Computed values

Formula & Symmetry & System & Theory & Remark & Calculated band gap [eV] & lab value \\
\hline
monoclinic Mg$_{3}$AlCd$_{3}$ & Cm, #8 & - & DFT-LDA & - & 0.00 & - \\
Sc3AlN4 & Pmmm & - & HSE06 hybrid DFT & - & 1.20 & - \\
Ce$_{2}$O$_{3}$ (dicerium trioxide) & - & (0001) thin film, ~12 Å thick, outermost O replaced by S & DFT (PBEsol) & - & 0.00 & - \\
trigonal Ge$_{5}$Si(11$\bar{2}$0) slab & P3m1, #156 & hydrogen-terminated film, 4.0 Å thick & DFT (PBE) & - & 1.88 & - \\
rock-salt rubidium bromide(001) slab & - & slab thickness = 10.2 Å & SCAN & - & 4.98 & bulk RbBr (rocksalt, Fm-3m): band gap = 7.4 eV \\
monoclinic ordered Hf$_{0.5}$Zr$_{0.5}$STe$_{0.5}$Se$_{0.5}$ & C2, #5 & - & HSE06 hybrid DFT & - & 1.86 & - \\
rhombohedral moly disulfide & - & atomically thin sheet, layer count 1 & DFT (PBE) & - & 1.78 & - \\
CaSb$_{2}$ (calcium diantimonide) & - & (010) thin film, ~9 Å thick, outermost Ca replaced by Mg & DFT (PBE) & - & 0.00 & - \\
orthorhombic CoIrGa$_{6}$ & Pmn2$_{1}$, #31 & - & DFT-LDA & - & 0.00 & - \\
cubic Al$_{3}$Co(111) slab & Pm$\bar{3}$m, #221 & slab thickness = 10.8 Å & DFT (PBE) & - & 0.00 & - \\
CoCuSn & P63/mmc & (11-20) surface, 8.5 Å film & DFT (PBE) & - & 0.00 & - \\
rhombohedral GeBiSbTe4 & R3m, No. 160 & two-dimensional structure, 1 layer & rev-vdW-DF2 & - & 0.39 & bulk GeBiSbTe4 (trigonal, R-3m): band gap = 0.2 eV \\
tetragonal LaNiBN(001) slab & P4/nmm, #129 & slab thickness = 14.7 Å & vdW-DF2 & - & 0.00 & bulk LaNiBN (P4/nmm): band gap = 0 eV (a metal, no gap) \\
trigonal ordered InSe$_{0.5}$S$_{0.5}$ & P3m1, #156 & atomically thin sheet, 3-layer slab & HSE06@PBE & - & 1.55 & - \\
SnGeSe2 & - & sheet & DFT (PBE) & - & 1.09 & - \\
tetragonal ordered Ga$_{0.8}$Al$_{0.2}$As & I$\bar{4}$, #82 & - & HSE06@PBE & - & 1.44 & Ga0.8Al0.2As (alloy, F-43m): band gap = 1.76 eV (film, low temperature, -400 mV bias, photocurrent onset) \\
tetragonal Zr$_{3}$CN$_{2}$(001) slab & I4/mmm, #139 & slab thickness = 7.0 Å & DFT (PBE) & - & 0.00 & - \\
trigonal Sn$_{3}$SSe$_{5}$ & P31m, #157 & atomically thin sheet, layer count 1 & rev-vdW-DF2 & - & 0.79 & bulk Sn3SSe5 (alloy, P-3m1): optical gap = 1.41 eV (300 K, piezoreflectance) \\
dhcp aluminium(0001) slab & - & slab thickness = 16.2 Å & r2SCAN meta-GGA & - & 0.00 & bulk Al (phase not stated): band gap = 0 eV (a metal, no gap) \\
trigonal Cd$_{2}$PI & P3m1, #156 & - & DFT (PBE) & doubtful: the gap is so narrow that the bands may be crossed or inverted & 0.08 & - \\
rhombohedral Si$_{2}$CGe(11$\bar{2}$0) slab & R3m, #160 & slab thickness = 6.8 Å & DFT (PBEsol) & - & 0.00 & - \\
orthorhombic CsYCdN$_{2}$ & P222, #16 & - & r2SCANh & - & 1.18 & - \\
trigonal ordered Cd$_{0.5}$Zn$_{0.5}$O(11$\bar{2}$0) slab & P3m1, #156 & slab thickness = 16.8 Å & PBEsol0 & - & 2.46 & - \\
ScInN2 & - & (010) film, about 8 Å thick ({110} on the underlying cubic axes), with Y for the outermost Sc & DFT (PBE) & - & 0.00 & - \\
thortveitite-type YPS(110) slab & - & slab thickness = 5.4 Å & HSE06@PBE & - & 5.45 & - \\
rhombohedral GeBi$_{2}$Te$_{4}$ & R$\bar{3}$m, #166 & atomically thin sheet, layer count 1 & DFT-LDA & - & 0.93 & bulk GeBi2Te4 (R-3m): optical gap = 0.23 eV (298 K) \\
trigonal ordered PtS$_{0.5}$SeTe$_{0.5}$ & P3m1, #156 & atomically thin sheet, layer count 1 & DFT-LDA & - & 0.15 & - \\
BaPbSSe & R3m & (11-20) surface, 4.5 Å film & HSE06@PBE & - & 3.07 & - \\
zinc-blende tin monocarbide(110) slab & F$\bar{4}$3m, #216 & hydrogen-terminated film, 7.1 Å thick & DFT (PBEsol) & - & 2.09 & - \\
PdAuSn$_{8}$ & - & (010) thin film, about 12 Å thick, orientation given in the ordered crystal's axes, with bismuth in place of the outermost tin & r2SCAN meta-GGA & - & 0.00 & - \\
monoclinic ordered W$_{0.5}$Mo$_{0.5}$Se$_{2}$ & C2/m, #12 & - & DFT-LDA & - & 0.74 & W0.5Mo0.5Se2 (monolayer, P63/mmc): optical gap = 1.57 eV (monolayer, 300 K, photoluminescence) \\
zinc-blende SiGe & F-43m & (110) surface, 4.0 Å film, hydrogen-capped & HSE06 hybrid DFT & - & 2.90 & Si0.5Ge0.5 (alloy, amorphous): optical gap = 1.45 eV (film, hydrogenated a-Si,Ge:H, about 50 at.% Ge, glow discharge, Tauc plot) \\